Compound & Space group & System & experiment & Theory & Remark & Result \\
\hline
rock-salt LuS & Fm-3m & - & - & LDA & - & elastic stiffness coefficient c$_{44}$ 25.37 GPa; Poisson's ratio (Hill) 0.302; longitudinal sound velocity v$_l$ (polycrystalline) 4.558 km s⁻¹; v$_t$ (polycrystal) 2.425 km s⁻¹; Θ$_D$ (elastic) 306.8 K \\
wurtzite HgTe & - & cell parameters taken from CdTe & unstrained HgTe (F-43m): Poisson's ratio = 0.344 (isotropic average of measured elastic constants), longitudinal speed of sound = 2.76 km/s (298 K), Debye temperature = 138 K & PET-OMAD-S (machine-learned potential) & - & elastic stiffness coefficient c$_{44}$ 9.18 GPa; Poisson's ratio (Hill) 0.384; longitudinal sound velocity v$_l$ (polycrystalline) 2.631 km s⁻¹; v$_t$ (polycrystal) 1.141 km s⁻¹; Θ$_D$ (elastic) 118.1 K \\
Ge$_3$Hf$_3$N$_8$ & #146 & - & - & PET-OMat-S (machine-learned potential) & - & elastic stiffness coefficient c$_{44}$ 44.94 GPa; Poisson's ratio (Hill) 0.411; longitudinal sound velocity v$_l$ (polycrystalline) 4.947 km s⁻¹; v$_t$ (polycrystal) 1.926 km s⁻¹; Θ$_D$ (elastic) 272.1 K \\
CdMg$_2$Ba$_3$B$_3$O$_9$F$_3$ & #146 & - & - & SevenNet-0 (machine-learned potential) & - & elastic stiffness coefficient c$_{44}$ 23.20 GPa; Poisson's ratio (Hill) 0.350; longitudinal sound velocity v$_l$ (polycrystalline) 4.967 km s⁻¹; v$_t$ (polycrystal) 2.383 km s⁻¹; Θ$_D$ (elastic) 327.0 K \\
V$_4$ZrN$_5$ & #166 & - & - & MACE-MPA-0 (machine-learned potential) & - & elastic stiffness coefficient c$_{44}$ 119.8 GPa; Poisson's ratio (Hill) 0.329; longitudinal sound velocity v$_l$ (polycrystalline) 7.522 km s⁻¹; v$_t$ (polycrystal) 3.797 km s⁻¹; Θ$_D$ (elastic) 602.7 K \\
BiF$_5$ & #87 & - & - & PET-OMat-S+D3(BJ) (machine-learned potential) & - & elastic stiffness coefficient c$_{44}$ 13.36 GPa; Poisson's ratio (Hill) 0.195 \\
B2 RuTi & #221 & - & - & r²SCAN+SOC & - & elastic stiffness coefficient c$_{44}$ 92.01 GPa; Poisson's ratio (Hill) 0.282; longitudinal sound velocity v$_l$ (polycrystalline) 6.693 km s⁻¹; v$_t$ (polycrystal) 3.686 km s⁻¹; Θ$_D$ (elastic) 502.4 K \\
Ni$_3$PtIr$_3$Fe & #115 & - & - & PET-OMat-S (machine-learned potential) & - & elastic stiffness coefficient c$_{44}$ 139.0 GPa \\
AlIn$_2$NSb$_2$ & #119 & - & - & PET-OMAD-S (machine-learned potential) & - & elastic stiffness coefficient c$_{44}$ 29.99 GPa; Poisson's ratio (Hill) 0.337; Vickers hardness (empirical model) 3.521 GPa; longitudinal sound velocity v$_l$ (polycrystalline) 4.097 km s⁻¹; v$_t$ (polycrystal) 2.034 km s⁻¹; Θ$_D$ (elastic) 231.7 K \\
ordered Ga$_{0.5}$In$_{0.5}$N & #123 & - & - & PBEsol & - & elastic stiffness coefficient c$_{44}$ 140.7 GPa; Poisson's ratio (Hill) 0.251; longitudinal sound velocity v$_l$ (polycrystalline) 6.622 km s⁻¹; v$_t$ (polycrystal) 3.819 km s⁻¹; Θ$_D$ (elastic) 561.0 K \\
Ag6ZnAl & P4/mmm & - & - & PET-OMAD-S (machine-learned potential) & - & elastic stiffness coefficient c$_{44}$ 48.43 GPa \\
MnFe2Ni2 & P4/mmm & - & - & MEAM (force field) & - & elastic stiffness coefficient c$_{44}$ 70.83 GPa \\
ZrSSe & #164 & - & - & PBE+D3(BJ) & - & elastic stiffness coefficient c$_{44}$ 13.46 GPa; Poisson's ratio (Hill) 0.213 \\
ordered GaAs$_{0.5}$Sb$_{0.5}$ & #115 & cell parameters taken from In$_2$AsSb & - & vdW-DF-cx & doubtful & elastic stiffness coefficient c$_{44}$ 25.90 GPa; Poisson's ratio (Hill) 0.048; longitudinal sound velocity v$_l$ (polycrystalline) 3.358 km s⁻¹; v$_t$ (polycrystal) 2.314 km s⁻¹; Θ$_D$ (elastic) 235.9 K \\
CoCu$_2$Ag & #187 & - & - & PET-OMat-S (machine-learned potential) & - & elastic stiffness coefficient c$_{44}$ 33.73 GPa; Poisson's ratio (Hill) 0.355; longitudinal sound velocity v$_l$ (polycrystalline) 4.531 km s⁻¹; v$_t$ (polycrystal) 2.146 km s⁻¹; Θ$_D$ (elastic) 303.8 K \\
B2 MgY & - & - & C44 = 39 GPa & PBEsol & - & elastic stiffness coefficient c$_{44}$ 40.26 GPa; Poisson's ratio (Hill) 0.291 \\